First-principles data

| crystal | space group | case | observed | theory | remark | theoretical energy gap [eV] |
|---|---|---|---|---|---|---|
| Al3NPAs | P3m1 | -1.2% uniaxial strain along [0001] | - | hybrid DFT (HSE06) | - | 0.17 |
| Y3Ti3Al2C2 (yttrium titanium aluminum carbide) | P4mm | +4.5% biaxial strain in the (100) plane, other dimensions held | - | DFT (r2SCAN) | - | 0.00 |
| NaBiSe2 (sodium bismuth selenide) | R-3m | - | - | PBE0@PBE | - | 2.31 |
| CrAsSe4 | - | two-dimensional (2D) nanosheet, -3% biaxial strain in its plane | - | HSEsol | - | 0.00 |
| ordered AlSb0.75As0.25 | P3m1 | - | - | DFT (PBEsol) | - | 0.16 |
| SnSi2Ge3 | P3m1 | +1% uniaxial strain along [0001] | - | DFT (PBEsol) | - | 0.00 |
| PtNi4CuAl6 | Pm | +1.5% uniaxial strain along [010] | - | DFT (PBEsol) | - | 0.00 |
| ordered Zr0.25Ti0.75Si0.75Ge0.25 | Pm | -2.25% biaxial strain in the (001) plane | - | DFT (PBE) | - | 0.00 |
| InS | P63mc | - | InS (orthorhombic, Pnnm): band gap 1.9 eV | hybrid DFT (HSE06) | - | 1.61 |
| NaHS | P21/m | - | - | HSE06@PBE | - | 4.35 |
| ZnPbSSe | P3m1 | on the lattice of CdZnSSe | - | vdW-DF2 | - | 0.48 |
| SrSnO3 (strontium tin oxide) | Imma | - | SrSnO3 (Pnma): band gap 3.9 eV (powder, 295 K, UV-Vis-NIR reflectance) | HSE06@PBE | - | 2.97 |
| NaAgO (sodium silver oxide) | I4/mmm | - | - | DFT (r2SCAN) | - | 1.58 |
| In2SeS | - | sheet | - | DFT (r2SCAN) | - | 2.06 |
| VBi2AsO8 | I-4 | +1.6% biaxial strain in the (110) plane | - | r²SCAN0 | - | 4.63 |
| marcasite-type OsP2 | - | +2% uniaxial strain along [100] | unstrained OsP2 (C18, Pnnm): band gap 1.2 eV | DFT (r2SCAN) | - | 0.89 |
| AlAuSb4O12 | P2/m | - | - | DFT (PBE) | - | 0.00 |
| ordered Ge0.5Si0.5O2 | Cmmm | +2% uniaxial strain along [010] | - | r²SCAN0 | - | 6.21 |
| AgCrSe2 (silver chromium selenide) | R3m | +3% biaxial strain in the (11-20) plane | unstrained AgCrSe2 (ordered layered phase, R3m): band gap 0.5 eV (single crystal, optical conductivity from reflectivity) | PBE+U | - | 0.00 |
| ordered In0.5Ga0.5N | Cm | +3% uniaxial strain along [100], other dimensions held | In0.5Ga0.5N (alloy, wurtzite, P63mc): band gap 1.75 eV (film, 295 K, optical absorption) | DFT (PBEsol) | doubtful: the gap is so narrow that the bands may be crossed or inverted | 0.14 |
| CdPbS2 | P3m1 | - | - | DFT (PBE) | - | 1.26 |
| InSbSeTe2 | - | two-dimensional (2D) nanosheet, on the lattice of BiSbSeTe2 | - | DFT (r2SCAN) | - | 0.80 |
| PtFe2 | P-3m1 | - | - | LAK | - | 0.00 |
| BiInSe3 (bismuth indium selenide) | - | two-dimensional (2D) nanosheet, +0.75% biaxial strain in its plane | - | hybrid DFT (HSE06) | - | 1.82 |